{"compound": "Cd2HgZnSe4", "space_group": "No. 46", "method": "DFT (PBEsol)", "energy of formation [eV/atom]": -0.48}
{"compound": "Rb3NaAu2As2", "space_group": "Pm", "method": "r2SCAN meta-GGA", "mean electron mass [m_e]": 0.34}
{"compound": "BaGd2Se3", "space_group": "C2/m", "system": "+1.6% biaxial strain in the (100) plane, other dimensions held", "method": "r2SCAN meta-GGA", "density of states within about 0.4 eV of the Fermi level [states/eV per atom]": 0.654, "largest spin moment on one atom [μB]": 7.120, "energy relative to the unstrained cell [meV/atom]": 6.472, "mean in-plane stress, positive in tension [GPa]": 2.211}
{"compound": "La2Ir3GaSi4", "space_group": "No. 115", "method": "HSE06 hybrid DFT", "calculated band gap [eV]": 0.00}
{"compound": "Hf2VS6", "space_group": "R-3", "system": "at 1 GPa", "method": "r2SCAN+D3(BJ)", "spin polarisation near the Fermi level [%]": 92.22, "largest spin moment on one atom [μB]": 1.209}
{"compound": "K2AgMnBr6", "space_group": "No. 12", "system": "spins alternating (110) planes", "method": "DFT (PBEsol)", "net moment [μB/atom]": 0.00}
{"compound": "SrNiPt3S5O3", "space_group": "Cm", "method": "PET-OMat-S (machine-learned potential)", "shear modulus (Hill average) [GPa]": 23.45, "Young's modulus (Hill average) [GPa]": 60.61, "Poisson's ratio (Hill average)": 0.292, "longitudinal speed of sound in a polycrystal [km/s]": 3.707, "transverse speed of sound in a polycrystal [km/s]": 2.008, "elastic Debye temperature [K]": 243.2}
{"compound": "Sn3Se2Te", "space_group": "P2/m", "system": "on the lattice of Ge3Se2Te", "method": "BEEF-vdW", "calculated band gap [eV]": 0.00}
{"compound": "Hf2VRu", "space_group": "No. 123", "system": "on the lattice of Hf2TaRu", "method": "r2SCAN+SOC", "density of states within about 0.2 eV of the Fermi level [states/eV per atom]": 1.189}
{"compound": "W2VS5Te", "space_group": "No. 156", "method": "r2SCAN+D3(BJ)+SOC", "net moment [μB/atom]": 0.10}
{"compound": "thallium fluoride", "space_group": "No. 63", "method": "PET-MAD-S 1.6 (machine-learned potential)", "remark": "doubtful: it includes the strain energy of another functional's geometry", "energy of formation [eV/atom]": -1.90, "experiment": "TlF (orthorhombic, Pbcm): formation enthalpy -327 kJ/mol (298 K)"}
{"compound": "B2GaAl2N5", "space_group": "No. 119", "method": "DFT (PBEsol)", "calculated band gap [eV]": 2.89}
{"compound": "Hf4Fe3Rh", "space_group": "No. 47", "method": "SevenNet-l3i5 (machine-learned potential)", "bulk modulus [GPa]": 178}
{"compound": "Y4OTe5", "space_group": "No. 12", "method": "DFT (PBEsol)", "density [g/cm³]": 4.758, "mean distance to the nearest neighbour [Å]": 2.627, "lattice constant a [Å]": 16.61, "lattice constant b [Å]": 4.281, "lattice constant c [Å]": 10.35, "β of the conventional cell [°]": 106.7}
{"compound": "ZnPb2SnTe4", "space_group": "P2/m", "method": "DFT (PBEsol)", "volume [Å³/atom]": 30.0}
{"compound": "TaHf2Cr4Mo", "space_group": "No. 47", "method": "DFT (PBEsol)", "density of states within about 0.2 eV of the Fermi level [states/eV per atom]": 1.123, "shear modulus (Hill average) [GPa]": 53.06, "Young's modulus (Hill average) [GPa]": 145.9, "Poisson's ratio (Hill average)": 0.375, "longitudinal speed of sound in a polycrystal [km/s]": 4.734, "transverse speed of sound in a polycrystal [km/s]": 2.118}
{"compound": "HfNi7", "space_group": "P-6m2", "method": "DFT (PBEsol)", "lattice constant a [Å]": 5.083, "lattice constant c [Å]": 4.095, "density [g/cm³]": 10.68, "mean distance to the nearest neighbour [Å]": 2.466}
{"compound": "Ag3SO4F", "space_group": "No. 215", "system": "-3.6% biaxial strain in the (001) plane, other dimensions held", "method": "DD-RSH-CAM", "calculated band gap [eV]": 4.35}
{"compound": "Ge5Sn", "space_group": "No. 65", "method": "DFT (PBEsol)", "volume [Å³/atom]": 19.8}
{"compound": "ScCsSe2", "space_group": "No. 166", "method": "r2SCAN meta-GGA", "hole mass (harmonic mean over directions) [m_e]": 0.431, "shear modulus (Hill average) [GPa]": 25.91, "Young's modulus (Hill average) [GPa]": 64.50, "elastic constant C11 [GPa]": 76.05, "elastic constant C12 [GPa]": 22.27}
{"compound": "RuBi2", "space_group": "No. 58", "method": "r2SCAN meta-GGA", "volume [Å³/atom]": 24.1}
{"compound": "BeZn6S7", "space_group": "No. 160", "method": "WC", "calculated smallest direct gap [eV]": 2.159}
{"compound": "Sb3AsBi12", "space_group": "No. 160", "method": "rev-vdW-DF2", "volume [Å³/atom]": 34.8}
{"compound": "FeIr3Ga4", "space_group": "No. 229", "method": "PET-OMat-S (machine-learned potential)", "remark": "without LO-TO splitting", "top optical phonon [cm-1]": 241}
{"compound": "COSe", "space_group": "R3m", "method": "r2SCAN+D3(BJ)", "shear modulus (Hill average) [GPa]": 4.19, "Young's modulus (Hill average) [GPa]": 10.43, "elastic constant C11 [GPa]": 10.51, "elastic constant C12 [GPa]": 3.95, "elastic constant C13 [GPa]": 1.18}
{"compound": "Mg3Ga2O6", "space_group": "R3m", "method": "r2SCAN+rVV10", "energy of formation [eV/atom]": -2.53}
{"compound": "HfZr3Sn2As2", "space_group": "No. 156", "method": "HSEsol", "density of states within about 0.2 eV of the Fermi level [states/eV per atom]": 0.530}
{"compound": "MnCoLiAu6", "space_group": "No. 8", "method": "HSE06 hybrid DFT", "calculated band gap [eV]": 0.00}
{"compound": "Mn7Co", "space_group": "No. 166", "method": "DFT (PBEsol)", "lowest optical phonon at the zone centre (negative if imaginary) [cm⁻¹]": 139.9}
{"compound": "sulfur dioxide", "space_group": "No. 41", "system": "at 2 GPa", "method": "evGW0@r2SCAN", "calculated smallest direct gap [eV]": 7.391}
{"compound": "ScMnNS", "space_group": "P4/mmm", "method": "r2SCAN meta-GGA", "reflectance at 589 nm [%]": 23.81, "refractive index at 589 nm": 2.714, "extinction coefficient at 589 nm": 0.674, "refractive index at 193 nm": 2.006, "extinction coefficient at 193 nm": 1.810}
{"compound": "C5H5N3O", "space_group": "No. 2", "method": "vdW-DF3-opt1", "volume [Å³/atom]": 9.0, "experiment": "volume 9.55 Å³/atom (10 K, diffraction)"}